NaBiS2 [R-3m] was studied in SCAN+rVV10, where its calculated band-gap energy equals 1.38 eV. In the lab, NaBiS2 (alloy, Fm-3m) shows a band gap of 1.4 eV (nanostructure, optical absorption).

Within evGW0@r2SCAN, IrAsSe [P213, #198] is found to have a calculated band-gap energy of 1.79 eV.

Ti2Os3P2 [R3m, #160] was studied in HSE06, where its calculated band-gap energy equals 0.57 eV.

Within SCAN0, In2Ga2Al2Sb5As [P1] is found to have a calculated band-gap energy of 1.55 eV.